Benchmark for Gd3Ga5O12 (Ia-3d)

Density
- calculated, DFT-r2SCAN: 7.1 g/cm³
- calculated, DFT-PBEsol: 7.142 g/cm³
- calculated, BEEF-vdW: 6.77 g/cm³
- calculated, DFT-HSE06: 7.09 g/cm³
- experiment: 7.05 g/cm³ (garnet, from specific gravity)
- experiment: 7.09 g/cm³
- experiment: 7.02 g/cm³ (garnet, given as specific gravity)

Lattice constant a
- calculated, DFT-r2SCAN: 12.38 Å
- calculated, PBE+D3: 12.43 Å
- calculated, PBE0: 12.38 Å
- calculated, B3LYP: 12.49 Å
- calculated, r2SCAN0: 12.31 Å
- calculated, DFT-PBEsol: 12.35 Å
- calculated, rev-vdW-DF2: 12.44 Å
- calculated, DFT-PBE: 12.51 Å
- calculated, r2SCAN+rVV10: 12.34 Å
- calculated, r2SCAN+D3: 12.34 Å
- calculated, DFT (LDA): 12.22 Å
- calculated, revPBE+D3: 12.43 Å
- calculated, DFT-HSE06: 12.38 Å
- calculated, vdW-DF2: 12.73 Å
- experiment: 12.376 Å (garnet, high-purity stoichiometric)
- experiment: 12.39 Å (garnet)

Volume
- calculated, rev-vdW-DF2: 12.03 Å³/atom
- calculated, DFT-PBEsol: 11.77 Å³/atom
- calculated, DFT-HSE06: 11.85 Å³/atom
- calculated, DFT-r2SCAN: 11.85 Å³/atom
- calculated, DFT-PBE: 12.23 Å³/atom
- calculated, r2SCANh: 11.77 Å³/atom
- calculated, B3LYP: 12.18 Å³/atom
- calculated, PBE0: 11.86 Å³/atom
- calculated, HSE06+D3: 11.59 Å³/atom
- calculated, r2SCAN+rVV10: 11.74 Å³/atom
- calculated, AM05: 11.83 Å³/atom
- calculated, DFT (LDA): 11.41 Å³/atom
- calculated, optB88-vdW: 12.12 Å³/atom
- calculated, PET-OMat-S (machine-learned potential): 12.25 Å³/atom
- experiment: 11.87 Å³/atom (diffraction)

Young's modulus
- calculated, optB88-vdW: 203 GPa
- calculated, DFT-PBE: 196 GPa
- calculated, revPBE+D3: 200 GPa
- calculated, HSEsol: 234 GPa
- calculated, RPBE: 185 GPa
- calculated, DFT-PBEsol: 208 GPa
- calculated, DFT (LDA): 222 GPa
- calculated, vdW-DF-cx: 207 GPa
- calculated, revPBE: 188 GPa
- calculated, vdW-DF2: 185 GPa
- calculated, PBE0: 226 GPa
- calculated, DFT-HSE06: 225 GPa
- calculated, r2SCAN+D3: 226 GPa
- calculated, DFT-r2SCAN: 223 GPa
- experiment: 225 GPa (garnet, single crystal)

Static dielectric constant
- calculated, r2SCAN and HSE06: 12.8
- calculated, r2SCAN, with HSE06's ε∞: 12.81
- experiment: 12.18 (two-terminal capacitance at 1 MHz)
- experiment: 12.08 (garnet, single crystal, 298 K)

Debye temperature
- calculated, BEEF-vdW: 481 K
- calculated, DFT (LDA): 503 K
- calculated, DFT-HSE06: 512 K
- calculated, optB86b-vdW: 488 K
- calculated, PBE0: 513 K
- calculated, r2SCANh: 517 K
- calculated, DFT-r2SCAN: 508 K
- calculated, revPBE+D3: 483 K
- calculated, vdW-DF3-opt2: 489 K
- calculated, DFT-PBE: 480 K
- calculated, DFT-PBEsol: 490 K
- calculated, r2SCAN+D3: 511 K
- calculated, rev-vdW-DF2: 488 K
- calculated, PBE+D3: 486 K
- experiment: 520 K
- experiment: 515 K (garnet, from elastic constants)
- experiment: 512 K (garnet, single crystal, from elastic constants, from measured elastic constants, Brillouin scattering)